PtNi4CuAl6 (Pm), +1% uniaxial strain along [010] | r²SCAN | density of electronic states g(E) within roughly 0.4 eV on either side of the Fermi level 0.312 states/eV per atom
zinc-blende GaSb (F-43m), +2% biaxial strain in the (001) plane | PBE | lowest optical-branch frequency at the BZ center (negative for an imaginary mode) 207.7 1/cm
ordered Na0.5Li0.5TaO3 (R3, no. 146), uniaxial strain ∥ [1-100]: +3% | PBEsol | mean strain normal to the load axis -0.519 %
δ-hafnium(III) nitride | PBEsol | elastic stiffness constant C44 126.9 GPa | Hill-averaged Poisson ratio 0.253 | polycrystalline longitudinal sound velocity 6.087 km s⁻¹ | speed of sound (shear waves, polycrystal) 3.498 km s⁻¹ | θD from elastic constants 514.4 K; vs experimental value: C44 150 GPa (295 K, neutron scattering), Poisson's ratio 0.28 (sound velocity), Debye temperature 291 K (NaCl type, 298 K, diffraction, X-ray Debye-Waller factors)
Pb8S3Se5 (Pm), +1.6% biaxial strain in the (001) plane | mBJ (remark: doubtful) | reciprocal of the direction-averaged inverse hole effective mass 0.202 m₀
ordered Al0.75In0.25P (P-43m, no. 215) | PBE+D3(BJ) | computed VBM–CBM gap 1.73 eV
AlGa4InN6 (Cm, no. 8), uniaxial strain ∥ [100]: +2% | LDA | distance from In to its farthest first-shell neighbor 2.114 angstrom | mean strain normal to the load axis -0.545 %
NbCr2N3 (Immm, no. 71) | PBEsol | density of electronic states g(E) within roughly 0.2 eV on either side of the Fermi level 0.342 states/eV per atom | spin polarisation of the electronic states near the Fermi level -16.09 % | largest atomic spin magnetic moment 2.289 Bohr magnetons